DFT results

In the lab, AlV2O4 (Fd-3m) shows a volume of 9.82 Å³/atom (diffraction). According to DFT-r2SCAN, AlV2O4 (Cmmm) has a volume per atom of 10 Å³ per atom.

According to DFT-r2SCAN, LiGaWTeO8 (P2) has a ρ of 6.74 g cm⁻³, an E_hull (compound itself excluded from the hull) of 8 meV atom⁻¹ and a cohesive energy E_c of 5.00 eV per atom.

According to DFT-r2SCAN, Cs13LiMgGe16 (P21/c) has a ρ of 3.82 g cm⁻³, an E_hull (compound itself excluded from the hull) of 2 meV atom⁻¹ and a cohesive energy E_c of 2.72 eV per atom.

According to r2SCAN, from the Fermi surface, HfCo2Si2 (Pbcm) has an average unscreened plasma frequency of 2.77 eV.

At the DFT-r2SCAN level, orthorhombic ordered Hf0.5Ti0.5O2 (Pca21, orthorhombic) shows a shear modulus of 75 GPa and an E-modulus of 195 GPa.

According to derived from a search for surface states (r2SCAN), Y2Zr2O7 (Fd-3m) (remark: a learned potential puts a cut that couldn't be used 0.30 J/m² lower) has a bulk bandgap retention at the surface with a semilocal functional of 55 %.

According to DFT-r2SCAN, orthorhombic SrNb2Se4 (Pbcm, orthorhombic) has a net magnetic moment μ of 0.0 μB/atom.

According to DFT-HSE06, orthorhombic Ga2SiO5 (Pnnm, orthorhombic) has a calculated minimum vertical gap between the valence and conduction bands of 5.41 eV, a calculated band gap with SOC of 5.41 eV, a ρ of 4.40 g cm⁻³ and an E_hull (compound itself excluded from the hull) of 17 meV atom⁻¹.

According to DFT-r2SCAN, the orthorhombic Y2IrGe6(111) surface (Cmce, orthorhombic) has an electron work function of 4.0 eV.

According to DFT-r2SCAN, orthorhombic ZnRhF7 (Imma, orthorhombic) (remark: the magnetic order is undecided) has a net magnetic moment μ of 0.2 μB/atom.

According to DFT-r2SCAN, the (0001) surface of Zr9C6As4 (P-3m1) has a surface formation energy of 0.2 J m⁻².

According to DFT-r2SCAN, the rhombohedral LiTa3Os4(02-21) surface (R-3m, rhombohedral) has an electron work function of 4.1 eV.

At the r2SCAN+rVV10 level, triclinic CrW2Mo2O15 (P-1, triclinic) shows a ρ of 5.38 g cm⁻³, an E_hull (compound itself excluded from the hull) of 25 meV atom⁻¹ and a cohesive energy E_c of 5.85 eV per atom.

At the DFT-HSE06 level, GaAlSe3 (Cmc21) shows a calculated band gap of 2.6 eV.

According to r2SCAN+rVV10, Cs8As2Se7 (P-1) has a bulk modulus K of 12 GPa.

According to DFT-r2SCAN, monoclinic CaBi2MgCdI2Br10 (C2, monoclinic) has a net magnetic moment μ of 0.0 μB/atom.